DFT results

| Formula | Space group | System | experiment | Method | Result |
|---|---|---|---|---|---|
| NbV2N | C222_1 | - | - | PBEsol | magnetic moment 0.00 μB per atom |
| Li3ScS3 | P63mc | - | - | r2SCAN | density 2.34 g/cm³; cohesive energy 4.23 eV/atom |
| hexagonal U3O8 | - | - | - | r2SCAN | largest atomic moment 0.61 μB; magnetisation 0.00 T; size of the spin polarisation at Fermi level 0.0 %; lead of parallel spins over the best other order -4 meV per magnetic atom |
| FeP2O6 | I-42m | - | - | r2SCAN | formation energy -2.09 eV per atom |
| Li3MnFe4O8 | P1 | - | - | r²SCAN+U | density 3.84 g/cm³; energy above competing phases 43 meV/atom |
| Mn2Nb2O9 | C2/m | - | - | r²SCAN+U | formation energy -2.41 eV per atom |
| 4H-AgI | P6_3mc | - | AgI (iodargyrite, P63mc): density 5.5 g/cm³ | r²SCAN+D4 | density 6.01 g/cm³; energy above competing phases -88 meV/atom |
| ordered ZrI0.5Br1.5 | R3 | - | - | r²SCAN+rVV10 | formation energy -1.32 eV per atom |
| TaNb3B4 | Pmm2 | - | - | r2SCAN | magnetic moment 0.00 μB per atom |
| Ba2VO4 | I4/mmm | - | - | r²SCAN+U | largest atomic moment 0.78 μB; magnetisation 0.00 T; lead of parallel spins over the best other order -51 meV per magnetic atom |
| LuRu2B2 | I4/mmm | - | - | r2SCAN | volume 14.2 Å³ per atom |
| HfCo3B2 | P6/mmm | - | volume 10.27 Å³/atom (diffraction) | PBE | volume 10.2 Å³ per atom |
| CsSrBi | P-62m | - | - | r²SCAN+rVV10 | formation energy -0.77 eV per atom |
| Sr3Lu8O15 | Cm | - | - | HSE06 | computed band gap 4.62 eV |
| Hf2Nb2O9 | Ima2 | - | - | r²SCAN+rVV10 | volume 10.3 Å³ per atom |
| K3P7 | R3m | start: HSE06 | - | derived from G0W0 from HSE06 | widening of HSE06's gap by G0W0 0.81 eV |
| CaYbHf2O6 | Pmn2_1 | - | - | r²SCANh | formation energy -3.66 eV per atom |
| Sm3Ir2Si2 | Cmcm | - | - | r2SCAN | density 10.16 g/cm³; energy above competing phases -35 meV/atom; states at Fermi level 0.43 per eV per atom |
| I-Cu2WS4 | I-42m | - | - | HSEsol | magnetic moment 0.00 μB per atom |
| B2 HfRu | Pm-3m | - | - | r2SCAN | magnetic moment 0.00 μB per atom |
| KCrVO6 | P-1 | - | - | r²SCAN+rVV10 | formation energy -2.18 eV per atom |
| LiCaAlF6 | P312 | - | - | an optimally tuned hybrid (PBE-based) | computed excess of the least direct gap over the band gap, by the optimally tuned hybrid 0.12 eV; tuned share of exact exchange at short range 47.8 %; spread of the Wannier function that it's tuned on 0.56 Å² |
| Zr2N2Te | P-3m1 | - | - | PBE | magnetic moment 0.00 μB per atom |
| Li3BaMg | Cm | - | - | r2SCAN | volume 30.1 Å³ per atom |
| ScNi5 | F-43m | double counting: fixed, kelvin: 600 | - | PBEsol+DMFT at 600 K with a fixed double counting, paramagnetic | paramagnet's gap by DMFT 0.0 eV; mass enhancement by DMFT 1.7; electronic heat capacity coefficient γ by DMFT, per formula unit 33.1 mJ/(mol K²); paramagnet's largest lasting local moment along one axis by DMFT 0.4 μB; largest instantaneous local moment along one axis by DMFT 1.03 μB |
| Zr2AgIn | I4/mmm | - | - | optB86b-vdW | formation energy -0.22 eV per atom |
| EuNbO2N | P4/mmm | - | - | r2SCAN | bulk modulus 206 GPa |
| GdMn3B2 | P6/mmm | - | - | r2SCAN | largest atomic moment 7.28 μB; magnetisation 0.03 T; size of the spin polarisation at Fermi level 62 %; lead of parallel spins over the best other order -68 meV per magnetic atom |
| FeTa2O6 | P4_2/mnm | - | - | r²SCAN+U | bulk modulus 206 GPa |
| Sc2CF2 MXene | - | - | - | PBE | volume 13.9 Å³ per atom |
| ZnBeS2 | R3m | - | - | HSE06 | computed least direct gap 4.34 eV |
| Hf2W2SiH5 | P4/nmm | compare: mixture | - | PBEsol against the same mixture | energy in PBEsol above the mixture of its competing phases 21 meV per atom |